First-principles data

We ran DFT (PBEsol) on lithium metaaluminate (LiAlO$_{2}$) (P3m1, #156) and found that its cell volume per atom is 8.7 A^3/atom. As measured, LiAlO2 (P41212) has a volume of 10.43 Å³/atom (345 K, diffraction).

We ran GFN1-xTB (tight binding) on S1 Se1 W1 (P-3m1, #164) ((0001)-plane biaxial strain: -2.4%) (remark: doubtful: it relaxed to a cell whose proportions differ from the given one's by over 8%) and found that its cell volume per atom is 17.2 A^3/atom.

We ran r2SCAN+D4 on NaH$_{3}$N$_{3}$C$_{3}$O$_{3}$Cl (R3m, #160) ((0001)-plane biaxial strain: -0.75%) and found that its cell volume per atom is 13.0 A^3/atom.

We ran WC on B1 P1 Si2 (I-42d, #122) and found that its cell volume per atom is 15.1 A^3/atom.

We ran DFT (PBEsol) on W3Fe (Cmmm) and found that its cell volume per atom is 14.6 A^3/atom.

We ran PET-MAD-S 1.6+D3(BJ) (machine-learned potential) on cubic barium zirconium oxide (uniaxial [001] strain of +1%) and found that its cell volume per atom is 14.8 A^3/atom. As measured, unstrained BaZrO3 (Pm-3m) has a volume of 14.73 Å³/atom (diffraction).

When MgCd4Se5 (I-4) is calculated with r2SCAN+D4, the cell volume per atom is 28.0 A^3/atom.

We ran optPBE-vdW on Al1 Cu1 Pt2 (P4/mmm, #123) and found that its cell volume per atom is 14.3 A^3/atom.

We ran HISS+SOC on Al3 Nb2 Ta1 Ti3 W3 (Imm2, #44) and found that its cell volume per atom is 16.2 A^3/atom.

We ran DFT-LDA on In1 Ti3 (I4/mmm, #139) and found that its cell volume per atom is 16.8 A^3/atom.

When Bi1 Cs2 S3 Se1 Y1 (Pm, #6) is calculated with PET-OMAD-S (machine-learned potential), the cell volume per atom is 29.6 A^3/atom.

When Ni1 V5 (P2/m, #10) ((001)-plane biaxial strain: +1%) is calculated with MEAM (force field), the cell volume per atom is 13.3 A^3/atom.